Q: What does HSE give for the (112̄0) facet of trigonal lanthanum yttrium copper oxide (LaYCu₂O₄) in P3̄m1, no. 164 (3.7 Å thick)?
A: The ionization energy is 5.29 eV.

Q: What does GGA-PBEsol give for the (110) facet of orthorhombic In₃As₂Sb in Cmc2₁, no. 36 (8.6 Å thick)?
A: The ionization energy is 4.95 eV.

Q: What does GGA-PBEsol give for a neutral Cl vacancy in a sheet of Ag2HfCl6 (36-atom cell)?
A: The ionization energy is 5.05 eV.

Q: What does GGA-PBEsol give for the (010) facet of orthorhombic cadmium mercury telluride (Cd₂HgTe₃) in Imm2, no. 44 (20.7 Å thick)?
A: The ionization energy is 5.01 eV.

Task: estimate the PBEsol+D3(BJ) result for an In-on-Al substitution in a sheet of AlAsSiS (substituted fraction x = 1/12) (remark: doubtful).
Answer: ionization energy 5.79 eV

Q: What does HSE give for the (100) facet of orthorhombic potassium difluoroiodate in Pca2₁, no. 29 (4.1 Å thick)?
A: The ionization energy is 7.95 eV.

Q: What does r²SCAN give for the (112̄0) facet of rhombohedral cesium rubidium gold chloride (CsRbAuCl) in R3m, no. 160 (12.0 Å thick)?
A: The ionization energy is 4.69 eV.

Task: estimate the r²SCAN result for the (001) facet of monoclinic Rb₂TiBr₄I₂ in C2/m, no. 12 (12.4 Å thick).
Answer: ionization energy 6.11 eV

Task: estimate the mTASK result for the (010) surface of Y2BiSbO8 in Cmmm (10.8 Å film).
Answer: ionization energy 6.95 eV

Task: estimate the HSE result for the (010) surface of CuPdBiSe3 in P212121 (11.9 Å film).
Answer: ionization energy 5.59 eV

Q: What does r2SCAN+rVV10 give for a sheet of InCrS3 in Cmc21 (1 layer)?
A: The ionization energy is 6.58 eV.

Task: estimate the HSE result for the (001) facet of monoclinic lanthanum scandate in P2₁/m, no. 11 (12.8 Å thick).
Answer: ionization energy 6.20 eV

Q: What does r²SCAN give for the (001) surface of RuInO4 in P2/c (10.4 Å film) (remark: not the ground state)?
A: The ionization energy is 5.90 eV.

Q: What does HSE give for the (010) facet of orthorhombic Ba₃SiI₂ in Fddd, no. 70 (3.5 Å thick)?
A: The ionization energy is 2.83 eV.

Q: What does GGA-PBEsol give for the (100) facet of orthorhombic zirconium diselenide in Pca2₁, no. 29 (13.3 Å thick)?
A: The ionization energy is 4.10 eV.
In experiments on ZrSe2 (P-3m1), the ionisation energy is 6.12 eV (single crystal, (001) face, photoemission).

Task: estimate the HSE result for the (100) facet of tetragonal mercury thallium chloride (HgTlCl) in P4/nmm, no. 129 (6.5 Å thick).
Answer: ionization energy 5.69 eV

Q: What does GGA-PBEsol give for the (110) facet of tetragonal beryllium zinc sulfide (BeZnS₂) in I4̄2d, no. 122 (7.2 Å thick)?
A: The ionization energy is 6.34 eV.

Q: What does HSE give for a nanosheet of monoclinic lead cadmium tin sulfide (PbCdSn₂S₄) in Pm, no. 6 (layer number N = 1) (remark: doubtful)?
A: The ionization energy is 3.57 eV.

Q: What does r²SCAN give for the (010) facet of monoclinic CuAlSSe in Cc, no. 9 (11.5 Å thick)?
A: The ionization energy is 5.55 eV.

Task: estimate the PBEsol+SOC result for a P-on-Se substitution (site 3 of 4) in a sheet of vanadium platinum selenide (VPtSe₄) (doped with 12.5% phosphorus).
Answer: ionization energy 4.88 eV

Q: What does HISS+SOC give for the (100) facet of tetragonal Zn₃SSe₂ in I4̄m2, no. 119 (3.9 Å thick)?
A: The ionization energy is 6.74 eV.

Task: estimate the HSE result for the (100) facet of tetragonal strontium trisulfide in P4̄2₁m, no. 113 (10.0 Å thick).
Answer: ionization energy 5.78 eV

Task: estimate the GGA-PBEsol result for the (112̄0) facet of rhombohedral cesium mercury phosphide (Cs₄HgP₂) in R3̄m, no. 166 (15.3 Å thick).
Answer: ionization energy 2.34 eV

Q: What does LDA give for a nanosheet of trigonal lead cadmium iodide (Pb₂CdI₆) in P3̄1m, no. 162 (layer number N = 1)?
A: The ionization energy is 6.49 eV.

Task: estimate the GGA-PBEsol result for the (112̄0) facet of rhombohedral silver chloride in R3m, no. 160 (10.4 Å thick).
Answer: ionization energy 6.39 eV
When AgCl (Fm-3m) is measured, the ionisation energy is 6 eV (photoemission threshold).

Task: estimate the LDA result for a sheet of TaMoReS6 in Cm (2 layers) (remark: doubtful).
Answer: ionization energy 5.51 eV

Q: What does sX-LDA give for a sheet of WSSe in Pnnm (2 layers)?
A: The ionization energy is 5.63 eV.

Task: estimate the r²SCAN result for the (010) facet of monoclinic Li₂BrI in Cm, no. 8 (4.3 Å thick).
Answer: ionization energy 7.20 eV

Q: What does r²SCAN give for the (110) surface of Bi2Ti2O7 in C2/m (16.7 Å film)?
A: The ionization energy is 6.42 eV.

Task: estimate the GGA-PBEsol result for the (11-20) surface of AcTlSe2 in R-3m (6.8 Å film).
Answer: ionization energy 3.83 eV

Task: estimate the rVV10 result for the (001) facet of rock-salt lead polonide (6.6 Å thick).
Answer: ionization energy 4.50 eV

Task: estimate the HSE12 result for the (110) facet of cubic cesium silver rhodium fluoride (Cs₂AgRhF₆) in Fm3̄m, no. 225 (12.4 Å thick).
Answer: ionization energy 6.93 eV